Computed values

We ran optB88-vdW on carbon diselenide (P4<sub>2</sub>/mnm) (external pressure of 1.5 GPa) and found that its volume is 26 Å³/atom.
We ran hybrid DFT (HSE06) on C4 Nb2 Si1 Ta1 (P3m1) (P3m1 configuration, 30% heteroatomic pairs) and found that its calculated band gap is 0.0 eV.
When Mo1 Pd1 (Pm-3m) is calculated with DFT-PBEsol, the volume is 15 Å³/atom.
We ran DFT-PBEsol on Ag1 As1 Li2 Te4 (I-42m) (keeping the AgCu<sub>2</sub>AsTe<sub>4</sub> lattice) (remark: doubtful: the gap is so narrow that the bands may be crossed or inverted) and found that its calculated band gap is 0.1 eV.
When B2 InLa (keeping the MgLa lattice) is calculated with DFT-PBEsol, the density of states within about 0.2 eV of the Fermi level is 0.574 states/eV per atom, the mean Fermi velocity is 3.318 10⁵ m/s, the shear modulus (Hill average) is 20.71 GPa, the Young's modulus (Hill average) is 54.86 GPa, the elastic constant C11 is 62.30 GPa and the elastic constant C12 is 47.18 GPa.
We ran MS2 on InS (P-3m1) and found that its calculated smallest direct gap is 1.158 eV. When InS (β, orthorhombic) is measured, the smallest direct gap is 2.58 eV.
When Cu3Au-type Pt<sub>3</sub>Sn is calculated with DFT-PBEsol, the volume is 16 Å³/atom. In experiments on it, the volume is 16.00 Å³/atom (diffraction).
We ran optB88-vdW on Cu3 Sb1 Se4 (I-42m) (-1% [001] uniaxial strain) and found that its calculated band gap is 0.0 eV. When unstrained Cu3 Sb1 Se4 (I-42m) is measured, the band gap is 0.31 eV.
We ran DFT (LDA) on Mo1 Se8 Ti1 W2 (Pmm2) and found that its density of states within about 0.4 eV of the Fermi level is 0.347 states/eV per atom.
We ran DFT (r2SCAN) on ordered Mg<sub>0.25</sub>Cd<sub>0.25</sub>Zn<sub>0.5</sub>Te (I-4m2) and found that its energy of formation is -0.4 eV/atom.
We ran AM05 on Hg6 Mg2 Sr1 (Immm) and found that its calculated band gap is 0.0 eV.
We ran DFT (r2SCAN) on BaCdSeTe (R3m) and found that its energy of formation is -1.3 eV/atom.
When thiourea (P2<sub>1</sub>/c) (external pressure of 4 GPa) is calculated with HSE06+D3, the calculated band gap is 5.2 eV.
When Ta6FeAlGa (P-6) (-0.5% uniaxial strain along [0001]) is calculated with DFT (r2SCAN), the density of states within about 0.2 eV of the Fermi level is 0.562 states/eV per atom, the energy relative to the unstrained cell is 0.192 meV/atom and the uniaxial stress, positive in tension is -0.631 GPa.
When Al1 Ca2 Cr1 F10 (P-1) (external pressure of 3 GPa) is calculated with hybrid DFT (HSE06), the calculated band gap is 5.6 eV.
When Al3 Mg2 Rh1 (R-3m) (external pressure of 10 GPa) is calculated with DFT (r2SCAN), the elastic constant C33 is 304.2 GPa, the elastic constant C44 is 90.90 GPa, the Poisson's ratio (Hill average) is 0.245, the longitudinal speed of sound in a polycrystal is 7.808 km/s, the transverse speed of sound in a polycrystal is 4.539 km/s and the elastic Debye temperature is 604.0 K.